DFT results

DFT (PBEsol) run on Al₄YLa₃O₁₂ [#229] finished: crystal density = 6.332 g/cm3, mean NN distance = 2.030 angstrom, cell length a = 7.504 angstrom, mean nearest-neighbour (NN) distance of lanthanum for a coordination number of 12 = 2.661 angstrom, mean nearest-neighbour (NN) distance of yttrium for a coordination number of 12 = 2.628 angstrom
DFT (PBEsol) run on AlIn₆, (100) thin film, ca. 12 Å thick, outermost indium exchanged for cadmium finished: work function φ = 3.7 eV
DFT (PBEsol) run on AlNO4 [I-4], (100) surface, 9.2 Å film finished: ionisation energy = 7.3 eV
PBE+D3(BJ) run on CuPt-ordered In₂AsSb [#160], (11-20) surface plane, 8.8 Å thick film finished: ionisation energy = 4.7 eV
PET-OMAD-S (machine-learned potential) run on Zr₃HfCN₃ [#107] finished: Hill-averaged shear modulus GH = 147.2 GPa, E_Hill = 365.7 GPa, stiffness matrix element C11 = 521.3 GPa, stiffness matrix element C12 = 93.36 GPa, stiffness matrix element C13 = 97.98 GPa, stiffness matrix element C33 = 503.7 GPa
r2SCAN meta-GGA run on PbBiFeZrO6 [Imm2] finished: cell length a = 5.571 angstrom, b = 5.491 angstrom, c-axis lattice parameter = 9.282 angstrom, crystal density = 7.710 g/cm3, mean NN distance = 2.035 angstrom, mean nearest-neighbour (NN) distance of zirconium for a coordination number of 5 = 2.046 angstrom
HSE06@PBE run on wurtzite GaP [#186], (11-20) surface plane, 5.8 Å thick film finished: calculated band gap Eg = 1.8 eV [experiment: GaP (P63mc): band gap 2.19 eV (nanostructure, film, 10 K, photoluminescence excitation)]
r2SCAN+D3(BJ)-ATM run on LaYO3 [R32] (remark: doubtful: it includes the strain energy of another functional's geometry) finished: E_form = -3.8 eV/atom
MACE-MPA-0 (machine-learned potential) run on ZnMg₄O₅ [#12], neutral antisite Zn on the Mg sublattice (Zn_Mg) (site 2 of 2), pure-element reservoirs, 30-atom supercell finished: energy of formation = 2.8 eV
DFT (PBE) run on monoclinic Ga₂S₃ [#9], neutral Li interstitial (Liᵢ), periodic cell with 30 atoms finished: calculated largest spacing between adjacent energy levels near the Fermi level = 1.495 eV, calculated E_LUMO − E_HOMO = 0.000 eV [experiment: undoped Ga2S3 (Cc): band gap 3.4 eV]
DFT (PBE) run on PbCs₄Cl₆ [#167] finished: average electron effective mass = 1.21 m₀
DFT (PBEsol) run on GaSc₂N₃ [#164], neutral N vacancy (V_N) (next to 3 Ga and 3 Sc), -0.5% equibiaxial strain in (0001) ∥ cubic {111}, supercell size: 24 atoms, pure elemental reservoirs finished: energy of formation = 2.7 eV
PBE+D3(BJ) run on PbBaH₆ [#166], (11-20) surface plane, 10.9 Å thick film (remark: doubtful: it includes the strain energy of another functional's geometry) finished: surface energy γ = 0.4 J/m²
r2SCAN meta-GGA run on Mn₂SrP₂ [#164], (11-20) surface plane, 7.5 Å thick film (remark: doubtful: it includes the strain energy of another functional's geometry) finished: surface energy γ = 0.9 J/m²
DFT (PBEsol) run on ZrHfO₄ [#11] finished: E_form = -3.7 eV/atom
HSE06 hybrid DFT run on CsCl, (001) film, about 14 Å thick finished: calculated band gap Eg = 5.8 eV